Calculated properties

When In3GaAl2N6 in P3m1 (+1.5% uniaxial strain along [1-100]) is calculated with PBE0@PBE, the theoretical smallest direct gap is 2.004 eV. We ran GW (G0W0 from PBE) on hexagonal trilithium phosphide in P6_3/mmc (under biaxial strain of -0.5% in the (11-20) plane) and found that its theoretical smallest direct gap is 2.959 eV. We ran HSE06 hybrid DFT on InGaSc2N4 in P3m1 (on the lattice of InGaAl2N4) and found that its theoretical smallest direct gap is 2.905 eV. We ran DFT (PBEsol) on caustic soda in R3m and found that its theoretical smallest direct gap is 3.346 eV. We ran HSE06@PBE on digallium pentatelluride in I4/m and found that its theoretical smallest direct gap is 1.248 eV. When Ga2Te5 (I4/m) is measured, the smallest direct gap is 1.36 eV (film, optical absorption corrected for scattering). We ran HSE03 on CaSrAsI in Pmm2 and found that its theoretical smallest direct gap is 1.532 eV. When InSc2YN4 in I-4m2 is calculated with DFT-LDA, the theoretical smallest direct gap is 0.599 eV. When AlGa5N6 in Cm (under biaxial strain of +4.5% in the (100) plane) is calculated with DFT (PBE), the theoretical smallest direct gap is 1.310 eV. When Ge3Si3N8 in R-3m (under biaxial strain of +1.5% in the (0001) plane) is calculated with HSE06 hybrid DFT, the theoretical smallest direct gap is 3.866 eV. We ran GW (G0W0 from PBE) on 3C-aluminium nitride and found that its theoretical smallest direct gap is 5.762 eV. As measured, AlN (F-43m) has a smallest direct gap of 5.93 eV (film, spectroscopic ellipsometry). We ran HSE06@PBE on CdZnSi2O6 in R3 and found that its theoretical smallest direct gap is 4.930 eV. When W3MoSe4Te4 in Pmm2 is calculated with DFT-LDA, the theoretical smallest direct gap is 0.814 eV. When zirconium titanate in Cmmm (under uniaxial strain of +2% in the [100] direction) is calculated with DFT (PBEsol), the theoretical smallest direct gap is 2.259 eV. When unstrained ZrTiO4 (alloy, Pbcn) is measured, the band gap is 3.65 eV (diffuse reflectance at room temperature). We ran DFT-LDA on Sc4AlN5 in R-3m (remark: doubtful: the gap is so narrow that the bands may be crossed or inverted) and found that its theoretical smallest direct gap is 1.192 eV. When ScTaO4 in P21/c (-3.6% biaxial strain in the (001) plane) is calculated with HSE06 hybrid DFT, the theoretical smallest direct gap is 5.565 eV. When MoW3O8 in P-6m2 is calculated with PW91, the theoretical smallest direct gap is 1.107 eV. We ran HSE06 hybrid DFT on ZnHgSe2 in P3m1 and found that its theoretical smallest direct gap is 0.819 eV. When Zn4MgO5 in C2/m (-1.5% (001) biaxial strain, out-of-plane dimension fixed) is calculated with r2SCAN0, the theoretical smallest direct gap is 4.980 eV. Experiment gives Zn0.8Mg0.2O (alloy, Fm-3m) a smallest direct gap of 4.73 eV (film, abstract says band gap). We ran DFT (PBEsol) on Zn4MgS4Se in R3m (under uniaxial strain of +0.75% in the [1-100] direction) and found that its theoretical smallest direct gap is 1.705 eV. When a two-dimensional structure of MoWS4 (biaxial in-plane strain ε = -1.5%) is calculated with DFT (PBE), the theoretical smallest direct gap is 1.818 eV. We ran PBE+D3 on Zn5S4Se in R3m (-1% uniaxial strain along [0001]) and found that its theoretical smallest direct gap is 2.037 eV. We ran HSE03 on aluminium niobate in P-4m2 (using the ScNbO4 cell parameters) and found that its theoretical smallest direct gap is 2.764 eV. When a two-dimensional structure of molybdenum(IV) sulfide (+1% uniaxial strain along the shortest lattice vector) is calculated with PBE0@PBE, the theoretical smallest direct gap is 2.780 eV. When CaRb2H4 in I4/mmm (under biaxial strain of -3% in the (110) plane) is calculated with rVV10, the theoretical smallest direct gap is 3.207 eV. When InSc3N4 in Cmmm (under uniaxial strain of -1% in the [001] direction) is calculated with HSEsol, the theoretical smallest direct gap is 1.788 eV. When SbB3O6 in C2 is calculated with HSE06@PBE, the theoretical smallest direct gap is 5.634 eV. When SbGaS2Te in Imm2 (at a pressure of 3 GPa) is calculated with PBE0, the theoretical smallest direct gap is 1.034 eV. When BiAu2SbSe4 in Cc (using the Au2BiSbS4 cell parameters) is calculated with HSEsol, the theoretical smallest direct gap is 1.651 eV. We ran PBE+D3(BJ) on CuGaCl2Br2 in Cm and found that its theoretical smallest direct gap is 0.683 eV. We ran mBJ on Al3InO6 in Cm (under biaxial strain of +1% in the (001) plane) and found that its theoretical smallest direct gap is 5.057 eV. When GeSi4C5 in I-4 (under uniaxial strain of -2% in the [110] direction) is calculated with GFN1-xTB (tight binding), the theoretical smallest direct gap is 2.341 eV. We ran optB86b-vdW on HfSnSc2O6 in R-3 (at a pressure of 3 GPa) and found that its theoretical smallest direct gap is 2.610 eV.